compound, space group, case, measured, functional, remark, result
lutetium oxide bromide (LuOBr), "R-3m, no. 166", "sheet, number of layers: 1", -, PET-OMAD-S+D3(BJ) (machine-learned potential), -, cleaving energy 0.41 J/m^2
wakefieldite (yttrium vanadate), -, -, "Young's modulus = 133 GPa, C11 = 244.5 GPa (zircon, 300 K, ultrasonic), C12 = 48.9 GPa, C13 = 81.2 GPa, C33 = 313.7 GPa (zircon, 300 K, ultrasonic)", hybrid DFT (HSE06), -, shear modulus (VRH average) 53.60 GPa; VRH-averaged elastic modulus E 142.3 GPa; elastic stiffness coefficient c11 245.2 GPa; elastic stiffness coefficient c12 47.57 GPa; elastic stiffness coefficient c13 87.90 GPa; elastic stiffness coefficient c33 323.2 GPa
kesterite copper zinc tin sulphide, -, "S-site P (P_S), substituted fraction x = 1/16", -, r2SCAN+SOC, doubtful: it includes the strain energy of another functional's geometry, ΔE_sub 1.27 eV
Al1 In1 N3 Sc1(010) slab, "C2/c, no. 15", 9.3 Å thick film, -, HISS, -, computed direct band gap 1.189 eV
Cd2 Mg1 S1 Se2(11-20) slab, "P3m1, no. 156", 9.7 Å thick film, -, HISS+SOC, -, computed direct band gap 1.173 eV
B1 C1 Ni4, "I422, no. 97", -, -, DFT (LDA), doubtful: it includes the strain energy of another functional's geometry, ΔH_mix relative to Ni2B (I4/mcm) and Ni2C (I4/mcm) -5.762 meV atom⁻¹
Au1 Bi1 Sn1, "P3m1, no. 156", -, -, hybrid DFT (HSE06), -, computed band gap Eg 0.00 eV
Ca4 Zn3, "Fmmm, no. 69", -, -, DFT (PBEsol), -, average DOS within approximately ±0.4 eV of the Fermi level 0.643 states/eV per atom
Co3 Sc1 Ti2, "P4/mmm, no. 123", "neutral missing Sc atom (v_Sc), 24-atom supercell, referenced to the pure elements", -, DFT (PBEsol), -, formation energy 2.77 eV
Al1 Mg1 Pt1, "Pnma, no. 62", "neutral missing Pt atom (v_Pt), calculated in a cell of 24 atoms", -, DFT (LDA), -, average DOS within approximately ±0.4 eV of the Fermi level 0.350 states/eV per atom
pyrochlore manganese pyroantimonate, -, "O-site S (S_O) (4-fold site), substituted fraction x = 1/28", -, HSE12, not the ground state, computed largest gap near EF 1.589 eV; computed HOMO-LUMO gap 1.589 eV; net spin magnetic moment per cell 40 Bohr magnetons; largest on-site spin moment 4.491 Bohr magnetons
As1 Cd1 Cs1, -, "(100) film, around 9 Å in thickness, indices relative to the ordered structure's axes, outermost As exchanged for Sb", -, DFT (r2SCAN), -, E_vac − E_VBM 2.97 eV